Simulation summary

Task: estimate the rev-vdW-DF2 result for a neutral Se vacancy defect (VSe) in hexagonal WSe2 (tungsten diselenide) (space group P6_3/mmc, hexagonal) ((0001)-oriented, in-plane biaxial strain of -4.5%, supercell size 24 atoms).
Answer: theoretical maximum gap around the Fermi energy 0.618 eV and theoretical highest occupied to lowest unoccupied eigenvalue gap 0.618 eV
Measurements on undoped WSe2 (2H, P63/mmc) find a band gap of 1.2 eV.